First-principles data

ordered Ge$_{0.25}$Si$_{0.75}$ (No. 10) by Tersoff (force field) => lowest optical phonon frequency at Γ (imaginary shown as negative) 133.5 cm⁻¹
KAu3S2 (C2/m) by HSE06@PBE => calculated electronic band gap 2.0 eV
TiSi$_3$Ge$_4$ (No. 215) by GFN1-xTB (tight binding) (remark: doubtful: the gap is so narrow that the bands may be inverted) => m$_h$* (harmonic average over directions) 2.012 m_e
Ta5Pt3Si8 (Pm) by DFT-r2SCAN => shortest Si–neighbor distance in the first coordination shell 2.355 Å, largest Si–ligand distance in the first coordination shell 3.076 Å
InGaAlSb$_3$ (No. 156), under uniaxial strain of +2.25% in the [1$\bar{1}$00] direction by DFT (LDA) (remark: doubtful: it includes the strain energy of another functional's geometry) => ΔE vs. the undeformed cell 6.015 meV per atom
Mg$_2$CdHgTe$_4$ (No. 8) by DFT-PBEsol => electron band mass 0.10 m_e
MgHgTe2 (P4/mmm) by DFT-PBEsol => calculated density 7.476 g/cc, mean nearest-neighbour (NN) spacing 2.982 Å, unit-cell parameter a 4.217 Å, c 5.997 Å, avg. NN distance at the Mg site (6 neighbors) 2.987 Å
Sr2PdO3 (Immm), +1.2% biaxial strain in the (001) plane by PET-OMat-S (machine-learned potential) (remark: without LO-TO splitting) => highest Γ-point phonon frequency 542 cm⁻¹
Co$_4$NiAl$_5$ (No. 83), (001)-plane biaxial strain: -3.6%, cell clamped out of plane by PW91 => density of states within about 0.2 eV of the Fermi energy 0.536 states/eV per atom, spin polarization near E$_F$ 21.27 %, largest local magnetic moment (spin contribution) 0.182 μB
CSi$_3$ (No. 8) by DFT (LDA) => density of states within about 0.4 eV of the Fermi energy 0.225 states/eV per atom
Li$_4$Cd$_2$PbGeS$_8$ (No. 6), at a pressure of 0.5 GPa by DFT-HSE06 => calculated electronic band gap 2.4 eV
Cu$_2$PbSnS$_5$ (No. 156) by rev-vdW-DF2 => formation energy -0.3 eV atom⁻¹
Pb$_3$ZrTi$_2$O$_9$ (No. 99), (001)-plane biaxial strain: +0.75% by B3LYP => calculated direct gap E$_g$,dir 4.389 eV
RbSn2PCl6 (P4/mmm) by PBE+D3(BJ) => density of states within about 0.2 eV of the Fermi energy 1.423 states/eV per atom
FeTe, 2D slab by DFT-PBE (remark: doubtful) => density of states within about 0.2 eV of the Fermi energy 0.487 states/eV per atom, spin polarization near E$_F$ 8.40 %
alpha-quartz GeO2 (P3221) by DFT-PBEsol => electron band mass 0.40 m_e
HfZr$_2$TiO$_8$ (No. 21), under uniaxial strain of -2% in the [100] direction by rev-vdW-DF2 => calculated electronic band gap 3.0 eV
ordered AlP$_{0.2}$As$_{0.8}$ (No. 82), (001)-plane biaxial strain: -3% by HSE06@PBE => calculated direct gap E$_g$,dir 2.212 eV
TiTaCr$_2$C$_2$ (No. 99) by DFT (LDA) => density of states within about 0.2 eV of the Fermi energy 0.423 states/eV per atom
GaIn3O6 (Cm), +2.4% biaxial strain in the (001) plane, other dimensions held by DFT-PBE (remark: doubtful) => m$_h$* (harmonic average over directions) 1.919 m_e
YSc4N5 (Immm) by DFT-r2SCAN (remark: doubtful) => electron band mass 0.23 m_e
B1-MoN by DFT-PBE => density of states within about 0.2 eV of the Fermi energy 0.861 states/eV per atom, mean Fermi speed 5.909 10⁵ m/s
MoSeTe (No. 160), (0001)-plane biaxial strain: -2.4% by GW (G0W0@PBEsol) => calculated direct gap E$_g$,dir 1.611 eV
BiRuO$_3$ (No. 161) by DFT-PBE => mean atomic volume 12 Å³/atom
VFe (No. 221) by DFT-PBEsol => mean atomic volume 11 Å³/atom [observed: volume 12.32 Å³/atom (diffraction)]
SnGe$_2$SiO$_8$ (No. 71), under uniaxial strain of +3% in the [001] direction by SevenNet-0 (machine-learned potential) => mean atomic volume 10 Å³/atom
chalcopyrite CuGaS$_2$ by DFT-PBEsol => temperature of fusion (T$_{fus}$) 1324 K [observed: melting point 1240 °C, or 1513 K (chalcopyrite, exactly stoichiometric composition)]
InGaSeTe$_2$, 2D slab by DFT-PBE (remark: doubtful: the cell's symmetry or starting geometry may have kept it from a lower structure) => mean nearest-neighbour (NN) spacing 2.702 Å, vertical height h between the lowest and highest atoms 7.008 Å, unit-cell parameter a 3.997 Å, length of lattice vector b 7.397 Å, avg. NN distance at the Ga site (6 neighbors) 2.996 Å
Ba$_2$SnGeS$_4$, 2D slab by DFT-PBE => calculated direct gap E$_g$,dir 0.562 eV
1T-HfS$_2$, (0001)-plane biaxial strain: -3% by PBE+D3(BJ) => out-of-plane strain ε$_⊥$ for the (0001) orientation 1.048 %
In$_3$AlGa$_2$S$_3$Se$_3$ (No. 8) by PET-MAD-S 1.6+D3(BJ) (machine-learned potential) => VRH shear modulus G 19.11 GPa, Young's modulus (Voigt–Reuss–Hill average) 48.06 GPa, polycrystalline Poisson's ratio ν (Hill average) 0.258
ordered Na$_{0.5}$Li$_{0.5}$Se (No. 156) by DFT-r2SCAN => calculated density 3.452 g/cc, mean nearest-neighbour (NN) spacing 2.661 Å, unit-cell parameter a 4.443 Å, c 21.14 Å